First-principles data

Calculations on YNiSi2 (space group Cmcm) with r²SCAN, harmonic yield a lowest optical phonon at Γ (negative if imaginary) by r2SCAN of 124 cm⁻¹, a highest phonon at Γ without the LO shift by r2SCAN of 423 cm⁻¹, a lowest phonon among the waves that double the cell (negative if imaginary) by r2SCAN of 70 cm⁻¹, a most imaginary phonon (negative, or 0 if there is none) by r2SCAN of 0 cm⁻¹, a top of the phonon spectrum by r2SCAN of 423 cm⁻¹ and a mean phonon frequency by r2SCAN of 237 cm⁻¹.
Calculations on half-Heusler TiCoSb with r²SCAN yield a bulk modulus of 154 GPa.
With G₀W₀@r²SCAN, we obtain for defect chalcopyrite ZnAl2Te4 a computed band gap by G0W0 of 2.94 eV.
Calculations on AlTe (space group I4/mmm, No. 139) with r²SCAN+rVV10 yield a volume of 24.8 Å³/atom.
Calculations on the (116) facet of ErCu2Ge2 (space group I4/mmm, No. 139) with r²SCAN yield a work function of 4.12 eV.
Calculations on the (001) facet of MnSn2 (space group I4/mcm, No. 140) (slab: large) with learned potential, on a structure that it relaxed and DFT didn't yield an adsorption energy of O by a learned potential, on a structure that it relaxed and DFT didn't of 0.287 eV.
With HSE06+D3, we obtain for Tl2NbOF5 (space group I4mm, No. 107) a computed least direct gap of 5.67 eV, a computed band gap with spin-orbit coupling of 5.42 eV, a density of 5.41 g/cm³ and an energy above competing phases of 29 meV/atom.
Calculations on Ag3SbS3 (space group P212121, No. 19) with HSE06 yield a computed least direct gap of 2.12 eV and a computed band gap with spin-orbit coupling of 2.09 eV. In the lab, Ag3SbS3 (pyrargyrite, R3c) shows a band gap of 1.84 eV (powder, diffuse reflectance spectroscopy).
Calculations on the (010) surface of TlSbSeS (space group P-1) with the study of adsorption in HSE06 (starting from r²SCAN+rVV10's structures) (remark: at this coverage) yield an adsorption energy of H by HSE06 of 1.17 eV.
With G0W0 with the Bethe-Salpeter equation (from r²SCAN), we obtain for Y3InO6 (space group R-3, No. 148) (remark: estimated for the indirect exciton, with the direct one at 5.47 eV) a computed optical gap by G0W0 and the Bethe-Salpeter equation of 5.30 eV. When Y1.5In0.5O3 (alloy, Ia-3) is measured, the band gap is 4.7 eV (film, UV-vis transmission).
With r²SCAN, we obtain for Ba8Bi15AsO48 (space group P312) a density of 6.78 g/cm³, an energy above competing phases of 19 meV/atom and a cohesive energy of 4.12 eV/atom.
With r²SCAN, we obtain for N in an interstitial position in La15Ni8O32 (space group Cm, No. 8) a binding energy of one added N atom of -3.12 eV, a volume that one added N atom takes up of 17.7 Å³ and a change of the cell's net moment with one N atom added of 3 μB.
With r²SCAN, we obtain for the (100) surface of V2Sb (space group I4/mmm) (remark: on (100), next to V) a barrier to splitting adsorbed H2O in r2SCAN of 0.22 eV and an energy of H2O's fragments side by side in r2SCAN of -3.51 eV.
With r²SCAN, we obtain for CaB5O7F3 (space group Cmc21) a net magnetic moment of 0.00 μB/atom.
Calculations on the (10-12) facet of Hf3OsCu2 (space group P-3m1, No. 164) with PBEsol yield a work function of 4.14 eV.
With HSE06, we obtain for HgGa4As4Se (space group R3m, No. 160) a computed band gap of 0.90 eV.
With r²SCAN, we obtain for the (110) surface of FeCo2Al4 (space group I4/mmm) a surface energy of 2.06 J/m2.
Calculations on 8H-SiC (space group P63mc, No. 186) (bands: hse06, direction: fastest, kelvin: 300, field: 100, length: 50) with ensemble Monte Carlo (on r²SCAN's valleys corrected by HSE06) yield a maximum drift velocity of electrons of 2.24 10⁷ cm/s, a field at which electrons reach 90% of their maximum velocity of 280 kV/cm, a drift velocity of electrons at 100 kV/cm of 1.58 10⁷ cm/s, a mean energy of electrons at 100 kV/cm of 0.081 eV, a mean velocity of electrons over their first 50 nm at 100 kV/cm of 1.49 10⁷ cm/s and an electron mobility along the field by Monte Carlo of 1100 cm²/(V s).
Calculations on NZP-type RbZr2(AsO4)3 with r²SCAN yield a net magnetic moment of 0.00 μB/atom.
With r²SCAN+rVV10, we obtain for Ba2F5 (space group Ibam, No. 72) a shear modulus of 28 GPa and a Young's modulus of 73 GPa.
With r²SCAN+rVV10, we obtain for TiCoGa5 (space group P4/mmm) a bulk modulus of 126 GPa.
With r²SCAN, we obtain for Ra2NdTaO6 (space group Fm-3m, No. 225) a density of 8.81 g/cm³ and an energy above competing phases of -59 meV/atom.
Calculations on the (101) facet of Ga31SbO48 (space group P1, No. 1) with r²SCAN yield a surface energy of 1.07 J/m2.
Calculations on BaCu3O4 (space group Cmmm, No. 65) with r²SCAN+U (remark: without LO-TO splitting) yield a highest zone-center phonon frequency of 612 cm-1.